Calculated properties

Within SevenNet-0 (machine-learned potential), ScGd (Pm-3m, no. 221) (remark: not the ground state) is found to have a heat of formation of 0.03 eV/atom.
Within GGA-PBE, rhombohedral aluminium carbide (R-3m, no. 166) ((0001) in-plane biaxial strain of +3%, no out-of-plane cell relaxation) (remark: without LO-TO splitting) is found to have a maximum zone-center phonon frequency (no LO-TO splitting) of 831 cm^-1. Experiment gives Al4C3 (R-3m) a highest zone-centre phonon of 864 cm⁻¹ (the highest of six Raman-active modes, at room temperature, by Raman spectroscopy, on a powder).
Within PET-MAD-S 1.6 (machine-learned potential), PtBiSb (R3, no. 146) ((0001) in-plane biaxial strain of -1.5%, no out-of-plane cell relaxation) is found to have an energy difference ΔE with respect to the unstrained lattice of 7.973 meV/atom and an average in-plane normal stress (+ tensile, − compressive) of -3.610 GPa.
Within BLYP, NiMn (P4/mmm, no. 123) is found to have an average DOS within approximately ±0.4 eV of the Fermi level of 0.931 states/eV per atom and a maximum local spin moment of 2.799 Bohr magnetons.
KY3S3TeSe (P-6, no. 174) was studied in GGA-PBEsol, where its mh* (harmonic average over directions) equals 0.722 mₑ.
Al2Cu (P-3m1, no. 164) was studied in EAM (force field) (remark: without LO-TO splitting), where its maximum zone-center phonon frequency (no LO-TO splitting) equals 327 cm^-1.
Within DFT-LDA, WSeTe (P63mc) (-1.5% biaxial strain in the (0001) plane) is found to have an energy difference ΔE with respect to the unstrained lattice of 6.569 meV/atom and an average in-plane normal stress (+ tensile, − compressive) of -3.292 GPa.
Within HSEsol, KCd4P3 (R-3m, no. 166) ((0001) in-plane biaxial strain of -3%) is found to have a calculated direct gap Eg,dir of 0.721 eV.
Cu3Au-type Pt3Ni was studied in GGA-PBE, where its average DOS within approximately ±0.4 eV of the Fermi level equals 1.461 states/eV per atom and its maximum local spin moment equals 0.870 Bohr magnetons.
Within GGA-PBEsol, ordered HgS0.8Se0.2 (Cm, no. 8) (remark: doubtful) is found to have a heat of formation of -0.18 eV/atom.
Hf3NbN4 (Pm-3m) (on the lattice of Ti3NbN4) was studied in SevenNet-l3i5 (machine-learned potential), where its isotropic shear modulus μ (Hill approximation) equals 137.2 GPa, its aggregate Young's modulus Y (VRH) equals 376.3 GPa, its elastic stiffness coefficient c11 equals 966.5 GPa, its elastic stiffness coefficient c12 equals 245.8 GPa, its elastic stiffness coefficient c44 equals 62.24 GPa and its Poisson's ratio (Voigt–Reuss–Hill average) equals 0.371.
B2NP (P3m1) was studied in r2SCAN meta-GGA, where its lowest q = 0 optical phonon frequency ν_opt (minus sign if imaginary) equals 286.4 cm^-1.
AgMnO2 (P63/mmc, no. 194) was studied in vdW-DF (remark: not the ground state), where its calculated VBM–CBM gap equals 0.00 eV. Experiment gives AgMnO2 (C2/m) a band gap of 1.43 eV (powder, indirect optical transition).
Within r2SCAN meta-GGA, ordered Sc0.75Al0.25N (P-43m, no. 215) is found to have an electron effective mass m* of 0.48 mₑ.
Within r2SCAN meta-GGA, CuGaSi (P4/nmm, no. 129) ((001) in-plane biaxial strain of -1.5%) is found to have an average DOS within approximately ±0.2 eV of the Fermi level of 0.238 states/eV per atom.
Within GGA-PBEsol, 2H-copper indium oxide (P63/mmc, no. 194) is found to have a volume of 13.7 Å^3/atom. When CuInO2 (R-3m) is measured, the volume is 13.60 Å³/atom (diffraction).